Simulation summary

## Ba2OCl2 in Cmmm
HSE06@PBE results
computed smallest direct gap: 4.807 eV

## rutile HfO2 in P42/mnm
GW (G₀W₀@PBEsol) results
computed smallest direct gap: 5.567 eV
experiment: HfO2 (phase not stated): smallest direct gap 5.9 eV

## SiO2 in P6222
revPBE results
computed smallest direct gap: 6.130 eV
experiment: SiO2 (P42/mnm): optical gap 8.75 eV (single crystal, 290 K, optical absorption threshold)

## Al4Se3S in P3m1, on the lattice of Ga4Se3S
HSE06@PBE results
computed smallest direct gap: 2.725 eV

## ordered Cs0.6K0.4Cl in P4/mmm
DFT-LDA results
computed smallest direct gap: 4.513 eV

## Sn3S5Se in P3m1, ε_biax = -2.25% in the (0001) plane
DFT-LDA results
computed smallest direct gap: 1.161 eV

## HfSi5C6 in P3m1
GW (G₀W₀@PBEsol) results
computed smallest direct gap: 1.797 eV

## CdZnSSe in P3m1, with the lattice vectors of HgZnSSe
HSE06 hybrid DFT results
computed smallest direct gap: 1.613 eV
experiment: Cd0.5Zn0.5S0.5Se0.5 (wurtzite, P63mc): band gap 2.43 eV (film, 300 K, optical transmission)

## CuAlTe2 in I-42d, +2.4% uniaxial strain along [110], other dimensions held
PBE+D3(BJ) results
computed smallest direct gap: 0.876 eV
experiment: unstrained CuAlTe2 (I-42d): band gap 2.06 eV (approximate)

## GeBi2Te4, ultrathin sheet, strained +0.5% along both in-plane axes
DFT (PBEsol) results
computed smallest direct gap: 0.640 eV

## Si
DFT (PBE) results
computed smallest direct gap: 2.557 eV
experiment: smallest direct gap 3.29 eV (single crystal, 300 K, low-field Schottky-barrier electroreflectance)

## Sn4SSeTe2 in Pm
r²SCAN+rVV10 results
computed smallest direct gap: 0.485 eV

## InGa5Te6, ultrathin sheet, strained +2.4% along both in-plane axes
DFT (PBEsol) results
computed smallest direct gap: 1.398 eV

## quartz-type AlAsO4, with the lattice vectors of AlPO4
DFT (PBEsol) results
computed smallest direct gap: 4.077 eV

## Bi2TaSbO8 in Cm, ε_biax = +1.5% in the (010) plane, all other strains zero
DFT (PBE) results
computed smallest direct gap: 3.233 eV

## BiSbSeTe2, sheet, +2% biaxial strain in its plane
RPBE results
computed smallest direct gap: 0.990 eV